First-principles data

Task: estimate the PET-OMat-S (machine-learned potential) result for trigonal ordered Al0.75Ga0.25N (P3m1, no. 156).
Answer: volume 10.9 Å³/atom

Q: What does r²SCAN give for monoclinic ordered NbMoSe1.5S1.5 (Pm, no. 6)?
A: The volume is 18.7 Å³/atom.

Task: estimate the SevenNet-l3i5 (machine-learned potential) result for PbBi (P4/mmm).
Answer: volume 32.0 Å³/atom

Task: estimate the LDA result for 4H-CdI2 (P63mc).
Answer: volume 33.4 Å³/atom
Measurements on CdI2 (P3m1) find a volume of 35.48 Å³/atom (diffraction).

Task: estimate the PBE result for zinc-blende ZrC (F-43m).
Answer: volume 16.5 Å³/atom
As measured, ZrC (Fm-3m) has a volume of 12.98 Å³/atom (298 K, diffraction).

Q: What does SevenNet-0 (machine-learned potential) give for fcc Ag?
A: The volume is 18.1 Å³/atom.
Measurements on it find a volume of 17.05 Å³/atom (293 K, diffraction).

Task: estimate the PBE result for cubic Ca1 Ge1 Pb1 (F-43m, no. 216).
Answer: volume 31.0 Å³/atom

Task: estimate the PBEsol result for CdPb2Cl6 (P-31m).
Answer: volume 28.3 Å³/atom

Q: What does MACE-MPA-0 (machine-learned potential) give for hexagonal Ge1 Li1 Tl1 (P63mc, no. 186)?
A: The volume is 23.0 Å³/atom.

Q: What does PBEsol give for tetragonal ordered Rb0.5K0.5NbO3 (P4/mmm, no. 123)?
A: The volume is 12.9 Å³/atom.

Q: What does LDA give for orthorhombic ordered Mg0.5Hg0.5S0.25Te0.75 (Pmm2, no. 25)?
A: The volume is 30.4 Å³/atom.

Task: estimate the PET-MAD-S 1.6 (machine-learned potential) result for orthorhombic C1 N1 Ta2 (Imm2, no. 44).
Answer: volume 11.1 Å³/atom

Q: What does PET-OMat-S (machine-learned potential) give for triclinic ordered Ta0.5Nb0.5MoO4 (P-1, no. 2)?
A: The volume is 11.4 Å³/atom.

Q: What does LDA give for monoclinic Hg7 S1 Se1 Te5 (Cm, no. 8)?
A: The volume is 31.4 Å³/atom.

Q: What does PET-MAD-S 1.6 (machine-learned potential) give for tetragonal ordered ZnSe0.5S0.5 (P-4m2, no. 115)?
A: The volume is 21.1 Å³/atom.

Q: What does LDA give for tetragonal Ba1 Fe2 S4 (I4/m, no. 87)?
A: The volume is 18.6 Å³/atom.

Q: What does PBE give for orthorhombic Ge2 Mo1 (Pnma, no. 62)?
A: The volume is 16.0 Å³/atom.
Experimentally, it has a volume of 15.65 Å³/atom (diffraction).

Q: What does SevenNet-0 (machine-learned potential) give for hexagonal Cl1 Cs2 P1 Ti1 (P-6m2, no. 187)?
A: The volume is 37.6 Å³/atom.

Task: estimate the r²SCAN result for fergusonite YNbO4.
Answer: volume 12.3 Å³/atom
As measured, YNbO4 (C2/c) has a volume of 12.36 Å³/atom (diffraction).

Q: What does PBEsol give for cubic Cs1 I6 Rb1 Sn1 (F-43m, no. 216)?
A: The volume is 42.3 Å³/atom.

Q: What does LDA give for monoclinic ordered In0.5Al0.25Ga0.25P0.5As0.5 (Pm, no. 6)?
A: The volume is 23.4 Å³/atom.

Task: estimate the PET-OMAD-S (machine-learned potential) result for tetragonal ordered Al0.5In0.25Ga0.25Sb (P-42m, no. 111).
Answer: volume 30.2 Å³/atom

Task: estimate the PBE result for Sc2Pb (P63/mmc).
Answer: volume 23.7 Å³/atom

Q: What does LDA give for tetragonal Ag1 Cs1 O1 (I4/mmm, no. 139)?
A: The volume is 25.2 Å³/atom.
In the lab, it shows a volume of 26.96 Å³/atom (diffraction).